First-principles data

We ran r2SCAN+rVV10 on lithium gallate (LiGaO2) (space group I41/amd, No. 141) and found that its computed E_g^dir is 4.498 eV. Experimentally, LiGaO2 (Pna21) has an optical gap of 5.6 eV (at an unstated temperature, on a sample made by ion exchange).

We ran PET-OMAD-S (machine-learned potential) on Cr3Si-type V3Pt and found that its Voigt–Reuss–Hill shear modulus is 99.62 GPa, its modulus of elasticity (Hill average) is 259.8 GPa, its stiffness matrix element C11 is 386.1 GPa, its stiffness matrix element C12 is 138.5 GPa, its stiffness matrix element C44 is 86.09 GPa and its Poisson's ratio (Voigt–Reuss–Hill average) is 0.304.

We ran DFT-PBEsol on AlBAs2 (space group P-4m2, No. 115) and found that its computed band gap is 0.6 eV.

We ran DFT-PBEsol on blue gold (AuIn2) and found that its lattice parameter a is 6.533 Å, its mass per unit volume is 10.16 g/cc and its average nearest-neighbor distance is 2.829 Å. As measured, it has a = 6.51 Å (CaF2 type) and a density of 10.3 g/cm³.

We ran PBE+D4 on antifluorite potassium telluride and found that its computed E_g^dir is 2.183 eV.

We ran optB88-vdW on ordered Sc0.5In0.5N (space group P-4m2, No. 115) and found that its hole effective mass (harmonic mean over directions) is 1.097 m₀.

We ran DFT-HSE06 on ordered CdS0.5Se0.5 (space group P3m1, No. 156) and found that its computed E_g^dir is 1.772 eV.

We ran DFT-PBE on GaB2N2P (space group I-4m2) (on the lattice of AlB2N2P) and found that its hole effective mass (harmonic mean over directions) is 0.334 m₀.

We ran DFT-PBE on nitratine (sodium nitrate) (space group R-3c, No. 167) and found that its volume is 13 Å³ per atom. Measurements on it find a volume of 12.69 Å³/atom (diffraction).

We ran DFT-PBEsol on CaPb2Bi2 (space group P-3m1, No. 164) and found that its heat of formation is -0.2 eV/atom.

We ran DFT-PBEsol on zinc silicon nitride (ZnSiN2) (space group P3m1, No. 156) (under biaxial strain of +2% in the (10-10) plane, other dimensions fixed) and found that its average nearest-neighbor distance is 1.792 Å, its shortest N–X distance (X in the first shell) is 1.666 Å and its longest N bond length in the first coordination shell is 2.152 Å.

When Ruddlesden-Popper barium orthostannate (space group I4/mmm, No. 139) is calculated with GLLB-SC, the hole effective mass (harmonic mean over directions) is 1.841 m₀.

We ran DFT-r2SCAN on TiTaMoAl (space group P4mm, No. 99) and found that its bulk modulus K is 168 GPa.

We ran DFT (LDA) on Heusler LiNi2Sn and found that its volume is 13 Å³ per atom. Experiment gives it a volume of 13.25 Å³/atom (diffraction).

When TaMoC2 (space group P-6m2, No. 187) is calculated with DFT (LDA), the electronic DOS in a window of about ±0.2 eV centered on the Fermi energy is 0.488 states/eV per atom and the mean Fermi speed is 3.785 10⁵ m/s.

We ran SevenNet-l3i5 (machine-learned potential) on PtCu3 (space group Pm-3m) and found that its minimum optical phonon frequency ω_min at the Γ point (imaginary modes negative) is 123.7 cm⁻¹.